[DFT-PBEsol] wurtzite zinc(II) oxide, at 8 GPa: unit-cell edge length a = 3.179 angstrom, c-axis lattice parameter = 5.131 angstrom, density ρ = 6.017 g/cm3, mean NN distance = 1.938 angstrom, minimum distance from Zn to its nearest neighbors = 1.938 angstrom, maximum distance from Zn to its first-shell neighbors = 1.944 angstrom [experiment: ZnO (P63mc) at ambient pressure: a = 3.25, c = 5.206 Å, density = 5.61 g/cm³ (theoretical density)]
[DFT-PBEsol] 3C-carborundum: unit-cell edge length a = 4.364 angstrom, density ρ = 3.203 g/cm3, mean NN distance = 1.890 angstrom, minimum distance from Si to its nearest neighbors = 1.890 angstrom, maximum distance from Si to its first-shell neighbors = 1.890 angstrom [experiment: a = 4.358 Å (β), density = 3.19 g/cm³ (β, whiskers)]
[DFT-PBEsol] hcp Mg [P63/mmc]: unit-cell edge length a = 3.184 angstrom, c-axis lattice parameter = 5.123 angstrom, density ρ = 1.794 g/cm3, mean NN distance = 3.153 angstrom, average distance d_avg from Mg to the 12 nearest atoms = 3.168 angstrom [experiment: a = 3.2, c = 5.2 Å, density = 1.741 g/cm³ (printed as specific gravity)]
[DFT-PBEsol] wurtzite zinc telluride: unit-cell edge length a = 4.280 angstrom, c-axis lattice parameter = 7.047 angstrom, density ρ = 5.732 g/cm3, mean NN distance = 2.627 angstrom, minimum distance from Zn to its nearest neighbors = 2.627 angstrom, maximum distance from Zn to its first-shell neighbors = 2.632 angstrom [experiment: a = 4.31, c = 7.09 Å (hexagonal high-temperature form, high-temperature form, above 430 C); ZnTe (cubic, F-43m): density = 5.636 g/cm³ (single crystal, 298 K)]
[DFT-PBEsol] InAlN2 [R3m], +1.6% biaxial strain in the (0001) plane: unit-cell edge length a = 3.354 angstrom, c-axis lattice parameter = 16.26 angstrom, density ρ = 5.341 g/cm3, mean NN distance = 1.962 angstrom, minimum distance from N to its nearest neighbors = 1.864 angstrom, maximum distance from N to its first-shell neighbors = 2.179 angstrom
[DFT-PBEsol] IrRu [P-3m1, No. 164]: unit-cell edge length a = 2.709 angstrom, c-axis lattice parameter = 8.623 angstrom, density ρ = 17.77 g/cm3, mean NN distance = 2.628 angstrom
[DFT-PBEsol] rock-salt calcium monoselenide [Fm-3m, No. 225], at 1 GPa: unit-cell edge length a = 5.832 angstrom, density ρ = 3.987 g/cm3, mean NN distance = 2.916 angstrom, minimum distance from Se to its nearest neighbors = 2.916 angstrom, maximum distance from Se to its first-shell neighbors = 2.916 angstrom, dilatation ΔV/V = -1.802 % [experiment: CaSe (Fm-3m) at ambient pressure: density = 3.8 g/cm³; CaSe (cF8, Fm-3m) at ambient pressure: a = 5.92 Å]
[DFT-PBEsol] ordered Cd0.5Zn0.5Se [P-4m2, No. 115], -1% uniaxial strain along [001]: unit-cell edge length a = 4.140 angstrom, c-axis lattice parameter = 5.856 angstrom, density ρ = 5.554 g/cm3, mean NN distance = 2.498 angstrom, minimum distance from Zn to its nearest neighbors = 2.458 angstrom, maximum distance from Zn to its first-shell neighbors = 2.458 angstrom
[DFT-PBEsol] ordered Ga0.75Al0.25N [P3m1, No. 156]: unit-cell edge length a = 3.164 angstrom, c-axis lattice parameter = 10.28 angstrom, density ρ = 5.445 g/cm3, mean NN distance = 1.924 angstrom
[DFT-r2SCAN] β-sodium azide, at 2.5 GPa: unit-cell edge length a = 3.453 angstrom, c-axis lattice parameter = 15.24 angstrom, density ρ = 2.059 g/cm3, mean NN distance = 1.486 angstrom, minimum distance from N to its nearest neighbors = 1.177 angstrom, maximum distance from N to its first-shell neighbors = 1.177 angstrom [experiment: NaN3 (F5_1 type, R-3m) at ambient pressure: a = 3.64, c = 15.2 Å; NaN3 (R-3m) at ambient pressure: density = 1.85 g/cm³ (298 K)]
[DFT-PBEsol] NiAs-type vanadium monophosphide: unit-cell edge length a = 3.084 angstrom, c-axis lattice parameter = 6.252 angstrom, density ρ = 5.284 g/cm3, mean NN distance = 2.369 angstrom [experiment: a = 3.18, c = 6.22 Å (diffraction), density = 4.7 g/cm³ (hexagonal)]
[DFT-PBEsol] GaSc2N3 [I4/mmm, No. 139]: unit-cell edge length a = 3.121 angstrom, c-axis lattice parameter = 13.13 angstrom, density ρ = 5.233 g/cm3, mean NN distance = 2.151 angstrom
[DFT-PBEsol] L12 Pd3Y [Pm-3m, No. 221]: unit-cell edge length a = 4.058 angstrom, density ρ = 10.15 g/cm3, mean NN distance = 2.869 angstrom [experiment: a = 4.069 Å]
[DFT-PBEsol] cubic cadmium(II) telluride: unit-cell edge length a = 6.492 angstrom, density ρ = 5.825 g/cm3, mean NN distance = 2.811 angstrom, minimum distance from Cd to its nearest neighbors = 2.811 angstrom, maximum distance from Cd to its first-shell neighbors = 2.811 angstrom [experiment: a = 6.482 Å (zincblende, 298 K), density = 5.85 g/cm³ (cubic)]
[DFT-PBEsol] rock-salt hafnium mononitride: unit-cell edge length a = 4.502 angstrom, density ρ = 14.02 g/cm3, mean NN distance = 2.251 angstrom, minimum distance from Hf to its nearest neighbors = 2.251 angstrom, maximum distance from Hf to its first-shell neighbors = 2.251 angstrom [experiment: a = 4.51 Å (cubic, powder), density = 14 g/cm³]
[DFT-PBEsol] LiBSiO4 [I-4, No. 82], at 10 GPa: unit-cell edge length a = 4.270 angstrom, c-axis lattice parameter = 6.682 angstrom, density ρ = 2.994 g/cm3, mean NN distance = 1.548 angstrom, minimum distance from B to its nearest neighbors = 1.460 angstrom, maximum distance from B to its first-shell neighbors = 1.460 angstrom [experiment: LiBSiO4 (I-4) at ambient pressure: a = 4.379, c = 6.778 Å (single crystal, single-crystal diffraction)]